Simulation summary

Q: What does HSE give for Mg substituting for Ca in CaB4O7 (Pmn21) (1 in 4)?
A: The calculated width of the largest electronic gap close to E<sub>F</sub> is 7.148 eV and the calculated gap between the highest occupied and lowest unoccupied levels is 7.148 eV.

Q: What does SG4 give for neutral V<sub>Cd</sub> (next to 2 S and 2 Se) in Cd<sub>3</sub>S<sub>3</sub>Se<sub>2</sub>Zn<sub>2</sub> (Imm2) (30-atom cell)?
A: The calculated width of the largest electronic gap close to E<sub>F</sub> is 1.095 eV and the calculated gap between the highest occupied and lowest unoccupied levels is 1.095 eV.

Task: estimate the HSE result for a 2D sheet of Br<sub>2</sub>S<sub>2</sub>Zr.
Answer: calculated width of the largest electronic gap close to E<sub>F</sub> 2.518 eV and calculated gap between the highest occupied and lowest unoccupied levels 2.518 eV

Q: What does DD-r2SCANH give for Ca<sub>Ni</sub> in 2H-barium nickelate (1 in 6) (remark: doubtful: the run may have ended in a false, metastable or unconverged electronic or spin state)?
A: The calculated width of the largest electronic gap close to E<sub>F</sub> is 2.471 eV and the calculated gap between the highest occupied and lowest unoccupied levels is 0.000 eV.

Task: estimate the HSE result for a neutral Te vacancy in a sheet of Sn2S3Te (36-atom cell).
Answer: calculated width of the largest electronic gap close to E<sub>F</sub> 1.098 eV and calculated gap between the highest occupied and lowest unoccupied levels 0.000 eV

Task: estimate the rev-vdW-DF2 result for neutral V<sub>P</sub> in BaP<sub>2</sub>S<sub>8</sub>Ti (P-3) (36-atom cell).
Answer: calculated width of the largest electronic gap close to E<sub>F</sub> 0.748 eV and calculated gap between the highest occupied and lowest unoccupied levels 0.000 eV

Task: estimate the HSE result for Cu3PSe4 (Pmn21).
Answer: calculated width of the largest electronic gap close to E<sub>F</sub> 1.085 eV and calculated gap between the highest occupied and lowest unoccupied levels 1.085 eV
Experimentally, it has a band gap of 1.35 eV (optical band gap).

Q: What does HSE give for neutral V<sub>Rb</sub> in CdF<sub>6</sub>NiRb<sub>2</sub> (Fm-3m) (30-atom cell) (remark: not the ground state; doubtful: the run may have ended in a false, metastable or unconverged electronic or spin state)?
A: The calculated width of the largest electronic gap close to E<sub>F</sub> is 4.494 eV, the calculated gap between the highest occupied and lowest unoccupied levels is 0.000 eV, the total spin magnetic moment of the cell is 4.995 Bohr magnetons and the maximum atom-resolved spin moment is 1.662 Bohr magnetons.

Q: What does HSE give for neutral S<sub>Pb</sub> (site 2 of 2) in Mg<sub>2</sub>Pb<sub>3</sub>S<sub>5</sub> (C2/m) (40-atom cell)?
A: The calculated width of the largest electronic gap close to E<sub>F</sub> is 1.152 eV and the calculated gap between the highest occupied and lowest unoccupied levels is 1.152 eV.

Q: What does HSE give for wurtzite magnesium telluride?
A: The calculated width of the largest electronic gap close to E<sub>F</sub> is 3.306 eV and the calculated gap between the highest occupied and lowest unoccupied levels is 3.306 eV.
Measurements on it find a band gap of 3.49 eV (β, wurtzite, direct).

Q: What does GGA-PBEsol give for neutral V<sub>Cd</sub> (site 2 of 4) in Cd<sub>2</sub>SSe (Cm) (32-atom cell)?
A: The calculated width of the largest electronic gap close to E<sub>F</sub> is 0.909 eV and the calculated gap between the highest occupied and lowest unoccupied levels is 0.000 eV.

Q: What does DFT-LDA give for Ga<sub>3</sub>InSe<sub>4</sub> (P6<sub>3</sub>mc)?
A: The calculated width of the largest electronic gap close to E<sub>F</sub> is 0.561 eV and the calculated gap between the highest occupied and lowest unoccupied levels is 0.561 eV.

Q: What does RS-DDH give for C<sub>Se</sub> in orthorhombic germanium selenide (1 in 16)?
A: The calculated width of the largest electronic gap close to E<sub>F</sub> is 1.125 eV and the calculated gap between the highest occupied and lowest unoccupied levels is 1.125 eV.
When undoped GeSe (orthorhombic, Pnma) is measured, the band gap is 1.16 eV.

Q: What does HSE give for Se<sub>Cu</sub> in chalcopyrite copper gallium telluride (1 in 16) (remark: doubtful)?
A: The calculated width of the largest electronic gap close to E<sub>F</sub> is 0.688 eV.
Measurements on undoped CuGaTe2 (chalcopyrite, I-42d) find a band gap of 1.23 eV.

Q: What does HSE give for B<sub>6</sub>Co<sub>4</sub>O<sub>13</sub> (I-43m) (remark: not the ground state)?
A: The calculated width of the largest electronic gap close to E<sub>F</sub> is 4.654 eV, the calculated gap between the highest occupied and lowest unoccupied levels is 4.654 eV and the maximum atom-resolved spin moment is 2.629 Bohr magnetons.

Q: What does GGA-PBEsol give for O<sub>6</sub>PrSbSr<sub>2</sub> (P2<sub>1</sub>/c)?
A: The calculated width of the largest electronic gap close to E<sub>F</sub> is 3.034 eV and the calculated gap between the highest occupied and lowest unoccupied levels is 0.000 eV.

Task: estimate the r2SCAN+D3(BJ)-ATM result for Bi<sub>Te</sub> in Se<sub>3</sub>TeZn<sub>4</sub> (Pmm2) (1 in 4) (remark: doubtful: the moment doesn't fit the electron count, so bands are partly filled on this k-mesh).
Answer: calculated width of the largest electronic gap close to E<sub>F</sub> 0.808 eV and calculated gap between the highest occupied and lowest unoccupied levels 0.000 eV

Task: estimate the HSE result for S substituting for F (site 3 of 3) in Ge2SnF8 (C2/m) (1 in 24) (remark: doubtful: a hybrid seldom loses a moment, so this one has probably kept a false state from its start).
Answer: calculated width of the largest electronic gap close to E<sub>F</sub> 2.011 eV, calculated gap between the highest occupied and lowest unoccupied levels 0.000 eV, total spin magnetic moment of the cell 0.000 Bohr magnetons and maximum atom-resolved spin moment 0.000 Bohr magnetons

Task: estimate the r²SCAN result for BaO<sub>7</sub>Rh<sub>4</sub>S (Cm) (close pair).
Answer: calculated width of the largest electronic gap close to E<sub>F</sub> 0.392 eV and calculated gap between the highest occupied and lowest unoccupied levels 0.000 eV

Q: What does HSE give for Mg<sub>Na</sub> in Br<sub>4</sub>InK<sub>2</sub>Na (P2/m) (1 in 4)?
A: The calculated width of the largest electronic gap close to E<sub>F</sub> is 3.184 eV, the calculated gap between the highest occupied and lowest unoccupied levels is 0.022 eV, the total spin magnetic moment of the cell is 1 Bohr magnetons and the maximum atom-resolved spin moment is 0.073 Bohr magnetons.

Task: estimate the GW (G0W0 from r2SCAN) result for Al<sub>Ga</sub> (site 2 of 8) in As<sub>3</sub>Ga<sub>8</sub>P<sub>5</sub> (P3m1) (1 in 24).
Answer: calculated width of the largest electronic gap close to E<sub>F</sub> 1.733 eV and calculated gap between the highest occupied and lowest unoccupied levels 1.733 eV

Task: estimate the HSE result for Zn<sub>Ge</sub> in Ge<sub>2</sub>N<sub>2</sub>O (Cm) (1 in 12).
Answer: calculated width of the largest electronic gap close to E<sub>F</sub> 2.096 eV, calculated gap between the highest occupied and lowest unoccupied levels 1.549 eV, total spin magnetic moment of the cell 2 Bohr magnetons and maximum atom-resolved spin moment 0.689 Bohr magnetons

Q: What does HSE give for Ga<sub>2</sub>HgSe<sub>2</sub>Te<sub>2</sub> (C2)?
A: The calculated width of the largest electronic gap close to E<sub>F</sub> is 1.447 eV and the calculated gap between the highest occupied and lowest unoccupied levels is 1.447 eV.

Q: What does PBEsol+U+D3(BJ)-ATM give for Np substituting for U in UH2O4 (Cmce) (1 in 8) (remark: doubtful)?
A: The calculated width of the largest electronic gap close to E<sub>F</sub> is 2.309 eV.

Task: estimate the DD-RSH-CAM result for Zr substituting for Ti in TiC2O6 (P21/c) (1 in 4).
Answer: calculated width of the largest electronic gap close to E<sub>F</sub> 5.582 eV and calculated gap between the highest occupied and lowest unoccupied levels 5.582 eV

Task: estimate the GGA-PBEsol result for Sn<sub>P</sub> in PS<sub>3</sub>Sr (P2<sub>1</sub>/c) (12.5% Sn).
Answer: calculated width of the largest electronic gap close to E<sub>F</sub> 2.347 eV and calculated gap between the highest occupied and lowest unoccupied levels 0.144 eV

Task: estimate the HSE result for As<sub>Te</sub> (site 4 of 5) in Cd<sub>2</sub>Te<sub>5</sub>Zn<sub>3</sub> (R3m) (1 in 20).
Answer: calculated width of the largest electronic gap close to E<sub>F</sub> 1.664 eV and calculated gap between the highest occupied and lowest unoccupied levels 0.000 eV
Experimentally, Cd0.4Zn0.6Te (alloy, zincblende, F-43m) has an optical gap of 1.7 eV (film, direct, thermally evaporated, annealed at 400 C in Ar, UV-VIS-NIR spectroscopy).

Q: What does r²SCAN give for Br<sub>3</sub>CsIn (R-3)?
A: The calculated width of the largest electronic gap close to E<sub>F</sub> is 1.104 eV and the calculated gap between the highest occupied and lowest unoccupied levels is 1.104 eV.

Q: What does HSE give for SrPt4P6 (C2/c)?
A: The calculated width of the largest electronic gap close to E<sub>F</sub> is 0.804 eV and the calculated gap between the highest occupied and lowest unoccupied levels is 0.804 eV.

Task: estimate the r2SCAN+rVV10 result for Bi on the Al site in B3 aluminum antimonide (1 in 27).
Answer: calculated width of the largest electronic gap close to E<sub>F</sub> 0.564 eV and calculated gap between the highest occupied and lowest unoccupied levels 0.564 eV
In experiments on undoped AlSb (sphalerite, F-43m), the band gap is 1.58 eV (300 K, indirect).

Q: What does r²SCAN give for CdHg<sub>3</sub>S<sub>4</sub> (Pmn2<sub>1</sub>)?
A: The calculated width of the largest electronic gap close to E<sub>F</sub> is 0.268 eV and the calculated gap between the highest occupied and lowest unoccupied levels is 0.268 eV.

Task: estimate the DFT-LDA result for tin disulfide (SnS<sub>2</sub>) (R-3m).
Answer: calculated width of the largest electronic gap close to E<sub>F</sub> 0.900 eV and calculated gap between the highest occupied and lowest unoccupied levels 0.900 eV
In experiments on SnS2 (P-3m1), the band gap is 2.22 eV (single crystal, n-type, grown by chlorine vapor transport).